Task: estimate the PBEsol result for cesium uranate (I4/mmm).
Answer: cell volume per atom 20.2 Å³/atom

Task: estimate the r2SCAN result for the Ir-Al-Cu compound Ir3AlCu2 (P4mm).
Answer: cell volume per atom 13.3 Å³/atom

Q: What does PBEsol give for Pt4Cu2InGa (P4/mmm)?
A: The cell volume per atom is 14.5 Å³/atom.

Q: What does HSE06+D3 give for bismuth disulfide (C2/m)?
A: The cell volume per atom is 27.6 Å³/atom.

Task: estimate the PBEsol result for Ag2B2S3Se (P1) (ordered, space group P1, 42% unlike pairs).
Answer: cell volume per atom 16.3 Å³/atom

Task: estimate the SG4 result for strontium lanthanum tin oxide (SrLa2SnO6) (R-3).
Answer: cell volume per atom 15.6 Å³/atom

Q: What does HSE06 give for GaInPAs (Ima2)?
A: The cell volume per atom is 24.3 Å³/atom.

Q: What does MACE-MPA-0 (machine-learned potential) give for the Co-Pd-Cu compound Co2Pd2Cu3 (Imm2) (+1% axial strain in the [100] direction)?
A: The cell volume per atom is 12.9 Å³/atom.

Q: What does HISS give for the Sc-Ag-Ga compound Sc2AgGa2 (P4/mbm)?
A: The cell volume per atom is 19.0 Å³/atom.

Q: What does r2SCAN+D3(BJ) give for Y2CAt2 (P-3m1)?
A: The cell volume per atom is 28.3 Å³/atom.

Task: estimate the PBEsol result for NbPSe (P4/nmm).
Answer: cell volume per atom 17.6 Å³/atom
Measurements on NbPSe (Immm) find a volume of 17.15 Å³/atom (diffraction).

Q: What does SevenNet-0 (machine-learned potential) give for zirconium titanium vanadium nitride (ZrTiVN3) (P3m1)?
A: The cell volume per atom is 10.2 Å³/atom.